First-principles data

Ba2CoGa [R3m] | WC | density of states within about 0.2 eV of the Fermi level: 1.220 states/eV per atom
SrZnCdF6 [P312] | WC | formation energy: -2.90 eV per atom
half-Heusler ZrCoAs, +2.4% (001) biaxial strain, out-of-plane dimension fixed | PET-OMat-S (machine-learned potential) | energy relative to the unstrained cell: 18.85 meV/atom | mean in-plane stress, positive in tension: 7.224 GPa
Au2Si [Fm-3m] | DFT (PBEsol) | formation energy: -0.04 eV per atom
beta-zinc molybdate | DD-r²SCANH | calculated smallest direct gap: 4.029 eV; vs expt.: band gap 3.22 eV (wolframite)
SrTlO6I [P312] | DFT (PBEsol) (remark: without LO-TO splitting) | highest zone-center phonon: 671 cm⁻¹
Ta3Ti2W [Cmmm] | PET-MAD-S 1.6 (machine-learned potential) | bulk modulus: 134 GPa
Ti2Pt2GaSb [I-42d] | DFT (PBEsol) | bulk modulus: 153 GPa
Li3Mg2BiO6 [C2/m] | DFT (PBEsol) | elastic Debye temperature: 518.8 K
PbZn3TeSeS2 [Pm] | DFT (PBEsol) | volume: 24.5 Å³ per atom
SrTaP2O8 [C2/m] | PET-OMat-S (machine-learned potential) | bulk modulus: 69 GPa
perovskite potassium magnesium fluoride | DFT (PBEsol) | Poisson's ratio (Hill average): 0.234 | longitudinal speed of sound in a polycrystal: 6.554 km/s | transverse speed of sound in a polycrystal: 3.861 km/s | elastic Debye temperature: 546.2 K; vs expt.: Poisson's ratio 0.233 (perovskite, single crystal, 293 K, Hill average of single-crystal constants, ultrasonic pulse), longitudinal speed of sound 6.683 km/s (perovskite, single crystal, 298 K, Hill average of single-crystal constants, ultrasonic pulse), transverse speed of sound 3.934 km/s (perovskite, single crystal, 293 K, Hill average of single-crystal constants, ultrasonic pulse), Debye temperature 556.5 K (cubic perovskite, 293 K, from elastic constants, from room-temperature elastic constants, Hill average, ultrasonic pulse)
antimony trifluoride [Ama2], at a pressure of 2 GPa | HSE06+D3 (remark: without LO-TO splitting) | highest zone-center phonon: 585 cm⁻¹
V3Ag [Cmmm] | vdW-DF-cx | volume: 14.1 Å³ per atom
lithium peroxide [P4_2/mnm], +0.8% uniaxial strain parallel to [100] | PET-OMat-S (machine-learned potential) | volume: 9.9 Å³ per atom; vs expt.: unstrained LiO (P63/mmc): volume 8.37 Å³/atom (diffraction)
boron nitride [F-43m], -1% uniaxial strain parallel to [001] | DFT (PBEsol) | static dielectric constant: 6.9; vs expt.: unstrained BN (cubic, F-43m): static permittivity 7.1 (300 K, IR reflectivity)
chalcopyrite zinc tin nitride [I-42d] | HSE06 hybrid DFT | lattice constant a: 4.749 Å | lattice constant c: 9.558 Å | density: 6.536 g/cm³ | mean distance to the nearest neighbour: 2.060 Å | shortest distance from N to its first shell of neighbours: 2.059 Å | longest distance from N to its first shell of neighbours: 2.062 Å
CaInO6I [P312] | DFT-LDA | mean electronic relative permittivity: 3.561 | long-wavelength refractive index (mean over directions): 1.887 | birefringence (extraordinary less ordinary index): -0.162
NbWMo2Si8 [Pmmm] | DFT (PBEsol) | bulk modulus: 212 GPa
lithium zinc phosphide [F-43m], at a pressure of 9 GPa | r2SCAN meta-GGA | lattice constant a: 5.508 Å | density: 4.106 g/cm³ | mean distance to the nearest neighbour: 2.385 Å | shortest distance from Li to its first shell of neighbours: 2.385 Å | longest distance from Li to its first shell of neighbours: 2.385 Å | change in volume: -9.886 %; vs expt.: LiZnP (F-43m) at ambient pressure: a = 5.76 Å
Pb2SnS2Te [P-3m1] | CAM-B3LYP | calculated smallest direct gap: 2.831 eV
SrRuPb2O6 [R-3] | HSE06 hybrid DFT (remark: without LO-TO splitting) | highest zone-center phonon: 666 cm⁻¹
GaAl3PAs3 [Cm], -1.5% (010) biaxial strain, out-of-plane dimension fixed | r2SCAN meta-GGA | energy relative to the unstrained cell: 6.202 meV/atom | mean in-plane stress, positive in tension: -3.071 GPa
TiAl2Si [I4/mmm] | DFT (PBEsol) | formation energy: -0.45 eV per atom
KGaH2 [Cmcm] | HSE06 hybrid DFT | calculated band gap: 1.73 eV
InGaTe [P3m1], -1% uniaxial strain parallel to [0001] | PET-OMAD-S (machine-learned potential) (remark: without LO-TO splitting) | highest zone-center phonon: 134 cm⁻¹
SrPt3P [P4mm] | PET-MAD-S 1.6 (machine-learned potential) | shear modulus (Hill average): 54.62 GPa | Young's modulus (Hill average): 144.4 GPa | elastic constant C11: 190.5 GPa | elastic constant C12: 84.26 GPa | elastic constant C13: 111.4 GPa | elastic constant C33: 234.7 GPa
CaPtSiGe2 [I4mm], +2.4% (110) biaxial strain, out-of-plane dimension fixed | r2SCAN meta-GGA | mean distance to the nearest neighbour: 2.611 Å | shortest distance from Pt to its first shell of neighbours: 2.361 Å | longest distance from Pt to its first shell of neighbours: 2.541 Å
BaMg2AgZn [I4mm] | SevenNet-l3i5 (machine-learned potential) (remark: without LO-TO splitting) | highest zone-center phonon: 186 cm⁻¹
AlGaZnO4 [R3m] | r2SCAN meta-GGA | volume: 10.3 Å³ per atom
La3Sn2Ga [P-3m1] | mBEEF | calculated band gap: 0.00 eV
Zr3Au2Ga [P4/mmm] | PET-OMat-S (machine-learned potential) | formation energy: -0.54 eV per atom